DFT results

With DFT-PBE, we obtain for purple gold (AuAl2) a ρ_calc of 7.501 g/cm^3, a mean nearest-neighbor separation of 2.623 Å, a lattice parameter along the a axis of 6.057 Å and an average distance from the Au site to its 8 nearest neighbors of 2.623 Å. Experiment gives AuAl2 (Fm-3m) a density of 7.5 g/cm³ (C1) and a = 5.99 Å (C1 (fluorite or antifluorite type)).
Calculations on ordered AlP0.2As0.8 [R3m] (ε_biax = +3% in the (0001) plane) with GFN1-xTB (tight binding) yield a volume per atom of 22.5 Å^3/atom.
With DFT-PBE, we obtain for PbAl2TiO6 [R32] a ρ_calc of 6.317 g/cm^3, a mean nearest-neighbor separation of 1.926 Å, a lattice parameter along the a axis of 5.276 Å, a lattice constant c of 13.25 Å and an average distance from the Pb site to its 3 nearest neighbors of 2.373 Å.
With DFT-PBEsol, we obtain for a sheet of ZrSe2 an average electron effective mass of 0.33 m_e.
Calculations on Fe2O3 [R-3c] (+1% uniaxial strain along [1-100]) with DFT-PBE yield a lattice parameter along the a axis of 4.798 Å, a lattice constant c of 13.29 Å, a ρ_calc of 6.058 g/cm^3, a mean nearest-neighbor separation of 1.892 Å, a shortest bond length from Fe to its first coordination sphere of 1.890 Å and a maximum first-shell Fe–neighbour separation r_max of 1.966 Å. In the lab, unstrained Fe2O3 (hematite, R-3c) shows a density of 5.27 g/cm³ (initial density before shock). In the lab, unstrained Fe2O3 (rhombohedral, R-3c) shows a = 5.033, c = 13.749 Å.
Calculations on BiKO2 [R-3m] (under 7.5 GPa pressure) with DFT-PBEsol (remark: doubtful) yield a hole eff. mass (directional harmonic avg.) of 2.037 m_e.
With DFT-PBE, we obtain for ordered Ge0.75Si0.25 [P3m1] (ε_biax = -3% in the (0001) plane) a lattice parameter along the a axis of 3.884 Å, a lattice constant c of 13.26 Å, a ρ_calc of 4.716 g/cm^3, a mean nearest-neighbor separation of 2.402 Å, a shortest bond length from Ge to its first coordination sphere of 2.391 Å and a maximum first-shell Ge–neighbour separation r_max of 2.485 Å.
Calculations on ordered Sn0.5Ge0.5 [I-4m2] with LAK yield an electronic density of states near the Fermi level (within about 0.2 eV) of 0.422 states/eV per atom and an average Fermi velocity of 12.47 10⁵ m/s.
Calculations on AlGaInN3 [Cc] with DFT-PBEsol yield a ρ_calc of 5.724 g/cm^3, a mean nearest-neighbor separation of 1.941 Å, a lattice parameter along the a axis of 5.650 Å, a b-axis length of 9.799 Å, a lattice constant c of 5.651 Å and a conventional-cell β of 109.9 °.
Calculations on In3P2As [Cm] with GFN1-xTB (tight binding) yield a K0 of 62 GPa.
With DFT (LDA), we obtain for GaTlPAs [Pmm2] (uniaxially strained by -1% along [001]) a strain-induced change in total energy of 0.467 meV per atom and an axial stress under uniaxial loading (tensile positive) of -0.607 GPa.
With DFT-PBE, we obtain for rock-salt titanium(III) nitride [Fm-3m] (uniaxially strained by -1.2% along [111]) a volume per atom of 9.5 Å^3/atom. As measured, unstrained TiN (Fm-3m) has a volume of 9.49 Å³/atom (diffraction).
With rev-vdW-DF2, we obtain for Ge3BiGaTe6 [R3m] (ε_biax = -2.4% in the (0001) plane) a strain along the (0001) plane normal of 2.953 %.
Calculations on MoReSTe3 [P3m1] with DFT (r2SCAN) yield an electronic density of states near the Fermi level (within about 0.2 eV) of 0.510 states/eV per atom.
With DFT (LDA), we obtain for lead(II) zirconate (PbZrO3) [Amm2] (ε_biax = -1.6% in the (010) plane) a theoretical minimum direct band gap of 2.746 eV.
With DFT-PBEsol, we obtain for GaBAs2 [R3m] (+2% biaxial strain parallel to (10-10), zero out-of-plane strain) a strain-induced change in total energy of 10.06 meV per atom and an average of the two in-plane principal stresses (tension taken as positive) of 4.373 GPa.
With MACE-MPA-0 (machine-learned potential), we obtain for stannite SnZnAg2Te4 (uniaxially strained by -4.5% along [001]) a volume per atom of 33.0 Å^3/atom.
Calculations on Ba2NF [P-3m1] (ε_biax = +4.5% in the (0001) plane) with GW (G₀W₀@PBE) yield a theoretical E_gap of 1.64 eV.
Calculations on Al7Te10 [R32] with PBE+D3(BJ) yield an average electron effective mass of 0.81 m_e.
Calculations on TiAsCl [P3m1] with PET-OMAD-S+D3(BJ) (machine-learned potential) yield a lowest optical phonon frequency at Γ (imaginary shown as negative) of 164.7 cm^-1.
With HSEsol, we obtain for TiGeO4 [P21/c] (-4.5% uniaxial strain along [100]) a theoretical minimum direct band gap of 3.309 eV.
With GFN1-xTB (tight binding), we obtain for h-BN [P63/mmc] (-1% biaxial strain in the (0001) plane) a theoretical minimum direct band gap of 3.440 eV. Experiment gives BN (hexagonal (layered), P63/mmc) a smallest direct gap of 6.42 eV (film, 300 K, photocurrent excitation spectroscopy).
Calculations on In4NP2Sb [P-4m2] with DFT-PBEsol yield an E_form of -0.01 eV/atom.
Calculations on SnGeSeTe [R3m] with HSE06@PBE yield a theoretical E_gap of 0.65 eV.
With PET-OMat-S (machine-learned potential), we obtain for FeCoLuO4 [R3m] a volume per atom of 12.4 Å^3/atom.
Calculations on strontium dialuminate (SrAl4O7) [C2/c] (uniaxially strained by -3.6% along [100]) with GLLB-SC yield a theoretical minimum direct band gap of 7.439 eV. Experimentally, SrAl4O7 (C2/c) has an optical gap of 5.11 eV (powder, doped with 15% Dy3+, combustion synthesis, UV absorption).
With DFT-PBEsol, we obtain for InAg4Mg3 [R-3m] (ε_biax = +1% in the (0001) plane) a theoretical E_gap of 0.00 eV.
With DFT-PBE, we obtain for Al2InP3 [P3m1] (uniaxially strained by +1% along [1-100]) a low-frequency dielectric constant of 11.6.
Calculations on Sn2ZnMgO6 [R3] with DFT-PBEsol yield a ρ_calc of 6.165 g/cm^3, a mean nearest-neighbor separation of 2.037 Å, a lattice parameter along the a axis of 5.292 Å, a lattice constant c of 14.10 Å and an average distance from the Mg site to its 6 nearest neighbors of 2.122 Å.
Calculations on CaC2-type barium dioxide with LAK yield an average electron effective mass of 0.58 m_e.
Calculations on Hf4S5TeSe2 [Cm] with DFT-PBE (remark: doubtful: the gap is so narrow that the bands may be crossed or inverted) yield a theoretical minimum direct band gap of 0.057 eV.
Calculations on Sn2Ni3In2 [C2/m] with AM05 yield an electronic density of states near the Fermi level (within about 0.2 eV) of 0.573 states/eV per atom.